Simulation summary

With PBE0, we obtain for RbNaMg2As2 [P4mm] a theoretical band-gap energy of 2.07 eV.

Calculations on monoclinic AuCsPRb [#11] with r2SCAN yield a hole conductivity effective mass (directional harmonic mean) of 1.133 m0.

Calculations on monoclinic Au₂CdF₈ [#12] with rVV10 yield a volume of 15.4 A^3/atom. Experimentally, Au2CdF8 (P4/mcc) has a volume of 15.55 Å³/atom (diffraction).

With PET-OMAD-S (machine-learned potential), we obtain for K2Te5 [C2/m] (remark: without LO-TO splitting) an ω_max(Γ) of 134 cm^-1.